Calculated properties

compound, symmetry, system, expt., method, remark, volume [Å³ per atom]
MoSn3S8, R-3m, -1.2% biaxial strain in the (0001) plane, -, PBE, -, 23.5
In1 N3 Sc2, P-3m1, external pressure of 1.5 GPa, -, PET-OMat-S (machine-learned potential), -, 11.9
CuNi3Ag2Sn2, Pmm2, -, -, PBEsol, doubtful: it relaxed to a cell whose proportions differ from the given one's by over 8%, 14.5
Ag2 Br3, R-3c, -, -, PET-OMAD-S (machine-learned potential), -, 24.9
CsLaSeTe, Pmm2, -, -, LDA, -, 49.2
ordered CuIn0.25Ga0.75O2, P-3m1, -, -, PBEsol, -, 11.6
Ru3 W1, R-3m, -, -, r2SCAN, -, 14.4
Cd3 Pb1 Se2 Te2, Pm, -0.8% isotropic strain within the (010) plane, -, PBE, -, 35.0
Ge1 Si2, P3m1, [0001] axis strained uniaxially by -3%, -, Tersoff (force field), -, 20.5
MgNiZn, Imma, -1.5% uniaxial strain along [100], -, PBEsol, -, 13.9
ordered Ta0.5Nb0.5P, C2, -1% isotropic strain within the (010) plane, -, PBE, -, 15.8
Cl4 Cs2 Hg1, P21, -, Cl4 Cs2 Hg1 (Pnma): volume = 35.14 Å³/atom (diffraction), PBEsol, -, 35.7
lonsdaleite (C), P63/mmc, at 6 GPa, C (P63/mmc) at ambient pressure: volume = 5.56 Å³/atom (diffraction), PET-MAD-S 1.6+D3(BJ) (machine-learned potential), -, 5.5
ordered Ge0.75Si0.25O2, P2, +0.5% isotropic strain within the (001) plane, -, rigid-ion Morse (force field), -, 9.2
As2 B4 N1 P1, Pmm2, external pressure of 1.5 GPa, -, LDA, -, 13.9
hcp Ag, -, -, volume = 17.81 Å³/atom (diffraction), RPBE, -, 18.7